Task: estimate the r2SCAN result for TaPt2Ag (space group I4/mmm).
Answer: density of states within about 0.2 eV of the Fermi level 0.459 states/eV per atom, mean Fermi velocity 2.749 10⁵ m/s, Drude plasma energy (mean over directions) 2.640 eV, Drude plasma energy (in the basal plane) 2.657 eV, Drude plasma energy (along c) 2.607 eV and resistivity times mean free path, ρλ (mean over directions) 27.96 10⁻¹⁶ Ω m²

Task: estimate the r2SCAN result for YInSSe (space group R3m).
Answer: formation energy -1.56 eV per atom

Task: estimate the mBEEF result for Rb2NaAlF6 (space group P-3m1).
Answer: electron effective mass 0.62 electron masses

Task: estimate the LDA result for vanadium disilicide (space group Fddd).
Answer: density of states within about 0.2 eV of the Fermi level 0.485 states/eV per atom

Task: estimate the r2SCAN result for MgCd4Hg3Se8 (space group P3m1).
Answer: formation energy -0.65 eV per atom

Q: What does r²SCAN+rVV10 give for Mg2Hg2ZnS5 (space group R3m) (-1.5% (11-20) biaxial strain)?
A: The volume is 22.7 Å³ per atom.

Task: estimate the r2SCAN result for CaPdN (space group P4_2/mmc) (at the lattice parameters of CaNiN) (remark: doubtful: two programs disagree under PBEsol).
Answer: Drude plasma energy (along c) 1.040 eV and resistivity times mean free path, ρλ (along c) 309.2 10⁻¹⁶ Ω m²

Q: What does HSE06 give for LiYPdSn (space group F-43m)?
A: The calculated smallest direct gap is 1.069 eV.

Q: What does LDA give for Pb2CdS3 (space group P-3m1)?
A: The formation energy is -0.60 eV per atom.

Task: estimate the r²SCAN+rVV10+SOC result for BaRhIrAl2 (space group I-4m2).
Answer: density of states within about 0.2 eV of the Fermi level 0.266 states/eV per atom

Task: estimate the r2SCAN result for SrRhGe3 (space group I4mm) (at 7.5 GPa).
Answer: density of states within about 0.2 eV of the Fermi level 0.316 states/eV per atom

Task: estimate the PBEsol result for HgBeZn2S4 (space group R3m).
Answer: calculated band gap 0.98 eV

Task: estimate the r2SCAN result for MgHgSe2 (space group I-42d) (+1% uniaxial strain parallel to [001]).
Answer: volume 27.9 Å³ per atom

Task: estimate the HISS result for BaSrLa4Zn2O10 (space group I422).
Answer: calculated smallest direct gap 5.733 eV

Q: What does HSE12 give for Pt2Mo-type VNi2 (space group Immm) (-2.4% (001) biaxial strain) (remark: without LO-TO splitting)?
A: The highest zone-center phonon is 306 cm⁻¹.

Q: What does MACE-MPA-0 (machine-learned potential) give for Zr6PdSb (space group Pm-3)?
A: The volume is 21.0 Å³ per atom.

Q: What does r2SCAN give for Hg2SiGeP4 (space group I-4)?
A: The calculated smallest direct gap is 0.989 eV.

Task: estimate the PBEsol result for RhPdZnAl (space group P4mm) (at the lattice parameters of RhPdZnGa).
Answer: density of states within about 0.2 eV of the Fermi level 0.300 states/eV per atom, mean Fermi velocity 6.010 10⁵ m/s, Drude plasma energy (mean over directions) 5.303 eV, Drude plasma energy (in the basal plane) 5.685 eV, Drude plasma energy (along c) 4.444 eV and resistivity times mean free path, ρλ (mean over directions) 13.84 10⁻¹⁶ Ω m²

Q: What does DD-RSH-CAM give for AuAlI4 (space group I-4)?
A: The calculated smallest direct gap is 4.457 eV.

Q: What does r2SCAN give for Ta3NbCo2 (space group Fmm2)?
A: The density of states within about 0.2 eV of the Fermi level is 0.834 states/eV per atom.

Q: What does BLYP give for zinc-blende boron arsenide?
A: The highest zone-centre vibration of the computed cell is 652.1 cm⁻¹.

Task: estimate the PBEsol result for Nb5Pd (space group Cmmm) (+2% (010) biaxial strain).
Answer: volume 17.3 Å³ per atom

In the lab, Zn2TaN3 (alloy, P63mc) shows a band gap of 2.4 eV (film, UV-Vis absorption).
Task: estimate the r²SCAN+D3(BJ)-ATM result for Zn2TaN3 (space group Cmc2_1).
Answer: calculated band gap 2.65 eV

Q: What does MS-PBEl give for Mg2SnSe4 (space group I-42m)?
A: The formation energy is -0.87 eV per atom.

Task: estimate the PBEsol result for Mg3ZrIr4 (space group P4/mmm) (at the lattice parameters of Mg3TaIr4).
Answer: phonon-limited resistivity at 300 K 4.4 μΩ cm

Q: What does PBEsol+SOC give for MnFeZn4 (space group P4/mmm) (+1.6% uniaxial strain along [100])?
A: The magnetic moment is 0.89 μB per atom.

Task: estimate the r2SCAN result for Ba2CdH6 (space group Fm-3m).
Answer: lowest optical phonon at the zone centre (negative if imaginary) 92.23 cm⁻¹, mean electronic relative permittivity 5.014, long-wavelength refractive index (mean over directions) 2.239 and birefringence (extraordinary less ordinary index) 0.000

Q: What does PBEsol give for Ba3SrGe2S8 (space group Pm) (remark: without LO-TO splitting)?
A: The highest zone-center phonon is 403 cm⁻¹.

Task: estimate the HSE06 result for YTaAs (space group I4/mmm).
Answer: highest zone-centre vibration of the computed cell 225.3 cm⁻¹

Q: What does PBEsol+DMFT give for alpha-zinc orthovanadate?
A: The largest lasting moment of a d shell in the paramagnet is 0.081 μB and the largest instantaneous moment of a d shell is 1.475 μB.

Task: estimate the PET-OMAD-S (machine-learned potential) result for RbCdYBr6 (space group P312).
Answer: lowest optical phonon at the zone centre (negative if imaginary) 25.74 cm⁻¹

Q: What does GLLB-SC give for tetragonal zircon BiVO4 (space group I41/amd)?
A: The calculated smallest direct gap is 3.959 eV.